Computed values

## CuAu-I ordered GaInAs2 [P-4m2], +1% biaxial strain in the (001) plane
PET-OMat-S (machine-learned potential) results
remark: without LO-TO splitting
highest-frequency Γ mode without LO–TO splitting: 224 cm-1

## ScAlO3 [R3c]
SevenNet-l3i5+D3(BJ) (machine-learned potential) results
ΔEf: -3.3 eV atom⁻¹

## monoclinic Ge3Si3N8 [Pm, monoclinic], (100) biaxial strain, ε = -1.5%
GGA-PBE results
calculated band gap Eg: 3.5 eV

## orthorhombic VMoSi2 [Pmmm, orthorhombic]
SCAN results
DOS near EF (about ±0.2 eV): 0.644 states/eV per atom
mean magnitude of the group velocity on the Fermi surface: 5.109 10⁵ m/s

## α-silicon nitride [P31c, trigonal], (0001) biaxial strain, ε = -1%
GGA-PBE results
lattice constant a: 7.733 angstrom
c: 5.692 angstrom
theoretical density: 3.161 g cm⁻³
nearest-neighbor distance averaged over all atoms: 1.733 angstrom
shortest bond length from N to its first coordination sphere: 1.728 angstrom
longest N bond length in the first coordination shell: 1.756 angstrom
experiment: unstrained Si3N4 (α hexagonal, P31c): density 3.18 g/cm³ (theoretical density); unstrained Si3N4 (α, P31c): a = 7.75, c = 5.62 Å

## trigonal CdZn2SSe2 [P3m1, trigonal]
GGA-PBEsol results
volume: 23 Å³/atom

## fluorite-type silica
r²SCAN results
remark: doubtful: it includes the strain energy of another functional's geometry
energy per atom referenced to the P41212 structure: 1297 meV per atom

## BaZrAu4Al4 [P4mm]
r²SCAN results
DOS near EF (about ±0.2 eV): 0.472 states/eV per atom

## monoclinic Sr3CdFe2O6 [C2/m, monoclinic]
GGA-PBE results
net spin moment: 0.5 μB/atom

## cubic Li2PdIn [F-43m, cubic]
SCAN results
DOS near EF (about ±0.2 eV): 0.349 states/eV per atom
mean magnitude of the group velocity on the Fermi surface: 9.372 10⁵ m/s

## monoclinic W2MoSi6 [C2/m, monoclinic]
SCAN results
calculated band gap Eg: 0.0 eV

## trigonal Al2PAs [P3m1, trigonal], +1% [11-20] uniaxial strain
r²SCAN results
volume: 22 Å³/atom

## cubic Ag2NiSn [F-43m, cubic], -0.5% [001] uniaxial strain
GGA-PBEsol results
volume: 16 Å³/atom

## cubic TiCo [Pm-3m, cubic]
GGA-PBEsol results
remark: not the ground state; doubtful
GH: 52.61 GPa
Hill Young's modulus EH: 143.6 GPa
Poisson's ratio (Voigt–Reuss–Hill average): 0.364
longitudinal sound speed in the polycrystalline material: 5.936 km s⁻¹
transverse elastic wave velocity in the polycrystal: 2.741 km s⁻¹
Debye temperature from elastic constants: 394.4 K
experiment: shear modulus 54 GPa, Young's modulus 143 GPa, Debye temperature 400 K (from elastic constants, quoted from Siethoff)

## Mg2SSe [P3m1]
HSE results
calculated direct band gap: 3.890 eV

## MoMnB8 [P2/m]
PET-OMat-S (machine-learned potential) results
GH: 217.6 GPa
Hill Young's modulus EH: 498.5 GPa